{"compound": "Ba2Zn3As2O2", "space_group": "I4/mmm", "method": "GW (G0W0@r2SCAN)", "calculated smallest valence-to-conduction band separation at the same k-point [eV]": 1.28, "Z_VBM": 0.77, "Z factor at the conduction band edge": 0.78, "calculated band gap with SOC [eV]": 1.16, "calculated lowest direct energy gap with spin–orbit effects [eV]": 1.18}
{"compound": "cesium gallium chloride (Cs8Ga11Cl)", "space_group": "R-3c", "method": "DFT-HSE06", "calculated smallest valence-to-conduction band separation at the same k-point [eV]": 1.36, "calculated band gap with SOC [eV]": 1.25}
{"compound": "rubidium lanthanum indium sulfide (Rb3La2InS6)", "space_group": "C2/m", "method": "DFT-HSE06", "calculated smallest valence-to-conduction band separation at the same k-point [eV]": 3.03, "calculated band gap with SOC [eV]": 2.92}
{"compound": "C20H8Br2O2", "space_group": "P21/c", "method": "DFT-HSE06", "calculated smallest valence-to-conduction band separation at the same k-point [eV]": 1.83, "calculated band gap with SOC [eV]": 1.83}
{"compound": "bismuth indium selenide (Bi3InSe6)", "space_group": "Cmc21", "method": "r2SCAN+rVV10", "calculated smallest valence-to-conduction band separation at the same k-point [eV]": 1.33, "calculated band gap with SOC [eV]": 0.86, "experimental value": "Bi1.5In0.5Se3 (alloy, R-3m): band gap 0.6 eV (film, optical)"}
{"compound": "GdTiSbO6", "space_group": "P312", "method": "DFT-HSE06", "calculated smallest valence-to-conduction band separation at the same k-point [eV]": 4.75, "calculated band gap with SOC [eV]": 4.62}
{"compound": "calcium magnesium chromium nitride (Ca2MgCrN4)", "space_group": "Pmn21", "method": "DFT-HSE06", "calculated smallest valence-to-conduction band separation at the same k-point [eV]": 2.67, "calculated band gap with SOC [eV]": 2.64}
{"compound": "cesium lanthanum cerium sulfide (Cs2LaCeS4)", "space_group": "P2/m", "method": "r2SCAN+rVV10", "calculated smallest valence-to-conduction band separation at the same k-point [eV]": 0.71}
{"compound": "Ba2SrAs2", "space_group": "P-3m1", "method": "DFT-HSE06", "calculated smallest valence-to-conduction band separation at the same k-point [eV]": 1.21, "calculated band gap with SOC [eV]": 0.90}
{"compound": "manganese aluminate", "space_group": "Imma", "method": "DFT-HSE06", "calculated smallest valence-to-conduction band separation at the same k-point [eV]": 3.14}
{"compound": "K4InCl5", "space_group": "C2/m", "method": "r2SCAN+rVV10", "calculated smallest valence-to-conduction band separation at the same k-point [eV]": 3.94}
{"compound": "Rb2Bi2NpS6", "space_group": "C2/m", "method": "DFT-HSE06", "calculated smallest valence-to-conduction band separation at the same k-point [eV]": 2.34}
{"compound": "Tb3In5S12", "space_group": "P21/m", "method": "DFT-HSE06", "remark": "4f levels left out", "calculated smallest valence-to-conduction band separation at the same k-point [eV]": 2.49}
{"compound": "Li5BS4", "space_group": "Pmmn", "method": "DFT-r2SCAN", "calculated smallest valence-to-conduction band separation at the same k-point [eV]": 3.70}
{"compound": "Rb2PdBr4Cl2", "space_group": "I4/mmm", "method": "DFT-HSE06", "calculated smallest valence-to-conduction band separation at the same k-point [eV]": 1.41, "calculated band gap with SOC [eV]": 1.20}
{"compound": "Er3Si3O10F", "space_group": "P21/c", "method": "DFT-HSE06", "remark": "4f levels left out", "calculated smallest valence-to-conduction band separation at the same k-point [eV]": 7.05}
{"compound": "Cs4H2IBr", "space_group": "P2/m", "method": "DFT-HSE06", "calculated smallest valence-to-conduction band separation at the same k-point [eV]": 4.00, "calculated band gap with SOC [eV]": 3.93, "calculated lowest direct energy gap with spin–orbit effects [eV]": 3.99}
{"compound": "Ga3Sn(BO3)4", "space_group": "R32", "method": "DFT-HSE06", "calculated smallest valence-to-conduction band separation at the same k-point [eV]": 1.34, "calculated band gap with SOC [eV]": 0.87}
{"compound": "LaYO2Br2", "space_group": "P4mm", "method": "DFT-HSE06", "calculated smallest valence-to-conduction band separation at the same k-point [eV]": 5.35, "calculated band gap with SOC [eV]": 5.21, "calculated lowest direct energy gap with spin–orbit effects [eV]": 5.21}
{"compound": "strontium calcium manganese oxide (Sr2CaMnO6)", "space_group": "Pm", "method": "DFT-HSE06", "calculated smallest valence-to-conduction band separation at the same k-point [eV]": 0.41}
{"compound": "iron zirconium oxide (Fe2ZrO5)", "space_group": "Cmcm", "method": "DFT-HSE06", "calculated smallest valence-to-conduction band separation at the same k-point [eV]": 3.71}
{"compound": "C9H11Br2NO5", "space_group": "P-1", "method": "DFT-HSE06", "calculated smallest valence-to-conduction band separation at the same k-point [eV]": 4.34, "calculated band gap with SOC [eV]": 4.24}
{"compound": "RbSr2IO6", "space_group": "R-3", "method": "DFT-HSE06", "calculated smallest valence-to-conduction band separation at the same k-point [eV]": 4.92, "calculated band gap with SOC [eV]": 4.56, "calculated lowest direct energy gap with spin–orbit effects [eV]": 4.92}
{"compound": "YCuSe2", "space_group": "C2/m", "method": "DFT-HSE06", "calculated smallest valence-to-conduction band separation at the same k-point [eV]": 2.04, "calculated band gap with SOC [eV]": 1.91}
{"compound": "sodium cerium selenide (NaCeSe4)", "space_group": "P4/nbm", "method": "DFT-HSE06", "calculated smallest valence-to-conduction band separation at the same k-point [eV]": 2.12}
{"compound": "lithium thallium calcium fluoride (LiTlCaF6)", "space_group": "P42nm", "method": "DFT-HSE06", "calculated smallest valence-to-conduction band separation at the same k-point [eV]": 5.75, "calculated band gap with SOC [eV]": 5.58, "calculated lowest direct energy gap with spin–orbit effects [eV]": 5.73}
{"compound": "K3V5O14", "space_group": "P31m", "method": "DFT-HSE06", "calculated smallest valence-to-conduction band separation at the same k-point [eV]": 3.61, "calculated band gap with SOC [eV]": 3.52}
{"compound": "sodium neptunium tin sulfide (Na2NpSnS4)", "space_group": "P2/m", "method": "DFT-r2SCAN", "calculated smallest valence-to-conduction band separation at the same k-point [eV]": 0.68, "calculated band gap with SOC [eV]": 0.42}
{"compound": "Rb3Ho2TmO6", "space_group": "C2/m", "method": "DFT-HSE06", "remark": "4f levels left out", "calculated smallest valence-to-conduction band separation at the same k-point [eV]": 5.22}
{"compound": "Tc(SeO3)2", "space_group": "P21/c", "method": "DFT-HSE06", "calculated smallest valence-to-conduction band separation at the same k-point [eV]": 3.07}
{"compound": "Cs2SrBrCl3", "space_group": "Immm", "method": "DFT-HSE06", "calculated smallest valence-to-conduction band separation at the same k-point [eV]": 6.11, "calculated band gap with SOC [eV]": 5.99}
{"compound": "C2H5FeN2O2S", "space_group": "P21/c", "method": "r2SCAN+rVV10", "calculated smallest valence-to-conduction band separation at the same k-point [eV]": 1.96}